Simulation summary

Tb₇NiI₁₂ [#148] by r2SCAN -> modulus of rigidity (G) 14 GPa, elastic modulus 33 GPa
Li3YIn4 [Fmm2], spin-orbit: if heavy by isotropic Eliashberg theory in r²SCAN -> superconducting critical temperature T_c (isotropic Migdal–Eliashberg, r2SCAN, with any spin–orbit coupling correction) 1.6 K
YInSe₂ [#166] by G0W0 from r²SCAN (with r²SCAN's spin-orbit coupling added) -> calculated spin-orbit-corrected G0W0 minimum direct gap 2.52 eV, calculated E_g,dir − E_g (G0W0+SOC) 0.90 eV
NaCl-type BaTe by Boltzmann equation in r²SCAN+rVV10 -> fractional contribution of intermode tunnelling to κ_ph at room temperature from the phonon Boltzmann equation in r2SCAN 0.48 %, r2SCAN Boltzmann-transport lattice thermal conductivity anisotropy (highest/lowest direction) at room temperature 1.00, minimum principal component of κ_ph(300 K) from the BTE at the r²SCAN level 9.78 W m-1 K-1, average relative linewidth ⟨Γ/ω⟩ at room temperature from the r2SCAN phonon Boltzmann equation 0.86 %, r2SCAN BTE lattice thermal conductivity at room temperature, averaged over x, y and z 9.78 W m-1 K-1
beta-GaS [#194] by HSE06+D3 -> calculated lowest direct bandgap 2.76 eV, theoretical density 4.05 g cm⁻³, formation energy with respect to competing phases -86 meV atom⁻¹; vs experimental value: smallest direct gap = 3.05 eV, density = 3.86 g/cm³ (hexagonal (lamellar))
Gd2Zr2O7 [Fd-3m] by HSE06, on the structure from r²SCAN, of the electrons alone, at long wavelengths -> n_max − n_min 0.000, index of refraction 2.047
Ca2Bi [I4/mmm] by r²SCAN+rVV10 -> net magnetic moment μ 0.0 μ_B/atom
Sn4Se3S [Pm] by r²SCAN+rVV10 -> theoretical density 5.79 g cm⁻³, formation energy with respect to competing phases 3 meV atom⁻¹, cohesive energy of the solid 3.59 eV/atom
scheelite CaWO₄ by Boltzmann equation in r²SCAN -> fractional contribution of intermode tunnelling to κ_ph at room temperature from the phonon Boltzmann equation in r2SCAN 12.74 %, r2SCAN Boltzmann-transport lattice thermal conductivity anisotropy (highest/lowest direction) at room temperature 1.10, r2SCAN phonon thermal conductivity κ_ph in the direction of poorest heat conduction at room temperature 2.65 W m-1 K-1, average relative linewidth ⟨Γ/ω⟩ at room temperature from the r2SCAN phonon Boltzmann equation 2.76 %, r2SCAN BTE lattice thermal conductivity at room temperature, averaged over x, y and z 2.84 W m-1 K-1; vs experimental value: thermal conductivity = 4.6 W/(m K) (single crystal)
AlVO₄ [#2] by r2SCAN (remark: without LO-TO splitting) -> highest optical phonon frequency at Γ 1057 cm⁻¹
PtSnO₄ [#65] by HSE06 -> calculated lowest direct bandgap 1.49 eV, theoretical density 9.20 g cm⁻³, formation energy with respect to competing phases 12 meV atom⁻¹
AgZn₂GaSe₄ [#121] by r²SCANh (remark: without LO-TO splitting) -> highest optical phonon frequency at Γ 254 cm⁻¹
Zn₂PI [#33] by HSE06 -> calculated lowest direct bandgap 2.90 eV
SrV₂O₆ [#15] by r²SCAN+U -> formation energy per atom -2.7 eV/atom
ThNiSn [F-43m] by r²SCAN+rVV10 -> B_0 109 GPa
CuTi₄Se₈ [#12] by r²SCAN+rVV10 -> net magnetic moment μ 0.0 μ_B/atom
Ba4Ta2O9 [P-62m], (10-11) surface by r2SCAN -> surface energy 0.7 J m-2
MgZn7O8 [P3m1] by r²SCAN+rVV10 -> formation energy per atom -1.8 eV/atom
Gd₂MoO₆ [#19], temperature: 300 by Boltzmann equation in the hybrid HSE06 (remark: without scattering by spins) -> orientationally averaged κ_ph at room temperature from the BTE with HSE06 force constants 2.64 W m-1 K-1, HSE06 lattice thermal conductivity along the least conductive direction at room temperature 2.54 W m-1 K-1, HSE06 Boltzmann-transport lattice thermal conductivity anisotropy (highest/lowest direction) at room temperature 1.07
LaTiN2 [R-3m] by r2SCAN -> formation energy per atom -1.5 eV/atom
As2O5 [P41212] by the Bethe-Salpeter equation (on r²SCAN's bands) -> E_b^BSE (lowest singlet exciton) 0.535 eV, ΔE_ST 140.2 meV, energy difference ΔE between the first non-dark singlet state and the lowest singlet state 145 meV
211 MAX phase Cr₂AlC(202̄1) surface, spin-unpolarized by PBEsol -> surface energy 2.5 J m-2
HgCdTe2 [P-4m2], temperature: 300, mass of: Hg, mass: 65.4 by Boltzmann equation in r²SCAN+rVV10, with Hg's mass set to 65.4 -> Tr(κ_ph)/3 at room temperature from the phonon Boltzmann equation at the r2SCAN level, with one atomic species assigned a different mass 1.36 W m-1 K-1, largest eigenvalue of κ_lat (r2SCAN, phonon BTE, T = 300 K, one element's mass altered) 1.44 W m-1 K-1, r2SCAN BTE phonon thermal conductivity κ_ph in the direction of poorest heat conduction at room temperature, with one element assigned a different mass 1.31 W m-1 K-1, lattice thermal conductivity anisotropy κ_max/κ_min at room temperature with one element's mass changed (BTE, r2SCAN) 1.10, orientationally averaged lattice thermal conductivity κ_l at room temperature with monoisotopic elements and mass substitution on one species (Peierls–Boltzmann equation, r2SCAN) 1.36 W m-1 K-1, mean phonon Γ/ω at room temperature (r2SCAN BTE, atomic mass of one species altered) 5.40 %
Sc₂MgO(202̄3) surface [#194] by r2SCAN -> surface energy 1.2 J m-2
Co5Si3 [P63/mcm] by r2SCAN -> theoretical density 7.20 g cm⁻³, formation energy with respect to competing phases 47 meV atom⁻¹, cohesive energy of the solid 5.02 eV/atom, N(E_F) 0.59 per eV per atom
Sn₂MoO₆ [#136] by HSE06 -> net magnetic moment μ 0.0 μ_B/atom
InSbS₄ [#10], gap: HSE06, wavelength: 589, thickness: 500 by r²SCAN with independent particles and HSE06's gap -> polarization anisotropy of the absorption onset 0.28 eV, absorption coefficient at 589 nm 4.41 per μm, theoretical maximum solar cell efficiency for a film 500 nm thick 16.4 %, high-frequency dielectric constant ε_∞ in the independent-particle approximation 6.81
Zn2Ge2AsP3 [C2] by r2SCAN -> BTE-calculated LTC along the a axis at room temperature using r2SCAN 27.23 W m-1 K-1, r2SCAN lattice thermal conductivity κ_L in the b direction at room temperature from the phonon Boltzmann equation 26.57 W m-1 K-1, r2SCAN BTE lattice thermal conductivity along c at room temperature 28.75 W m-1 K-1, phonon mean free path at which the normalized cumulative κ_L reaches 0.5 (BTE with r2SCAN, T = 300 K) 357.1 nm, r2SCAN-BTE orientationally averaged lattice thermal conductivity at room temperature in the isotopically pure limit 29.41 W m-1 K-1, τ_4ph⁻¹/τ_tot⁻¹ for heat-carrying modes (r2SCAN-BTE, T = 300 K) 7.2 %
V₂O₃F₃ [#1] by r²SCAN+U -> net magnetic moment μ 0.0 μ_B/atom
BaMgO₂ [#152] by Meep, on r²SCAN with the gap of HSE06 -> wire-grid PER at 193 nm 12.0 dB, transmission of the wire grid at 193 nm 49 %
TiWB₂ [#38] by the Boltzmann equation for a metal (on r²SCAN's electron-phonon coupling, with PBEsol's spin-orbit correction) -> electron mean free path λ at room temperature (r2SCAN, with any SOC correction) 18.1 nm, intrinsic (phonon-limited) resistivity ρ at room temperature 12.83 μΩ-cm, electrical resistivity of a square nanowire 8 nm wide at room temperature (r2SCAN, with any SOC correction) 28.0 μΩ-cm, Drude momentum relaxation time of electrons at room temperature in r2SCAN, with any spin-orbit coupling correction included 28.6 fs, resistivity along the most resistive direction divided by that along the least resistive (r²SCAN, any spin-orbit correction included) 1.58, minimum over directions of the phonon-limited resistivity ρ at room temperature (r2SCAN, with SOC correction if any) 11.14 μΩ-cm
YMoB₄ [#55] by DD-r²SCANH with spin-orbit coupling -> calculated bandgap 0.4 eV; vs experimental value: band gap = 0.28 eV (resistivity vs temperature)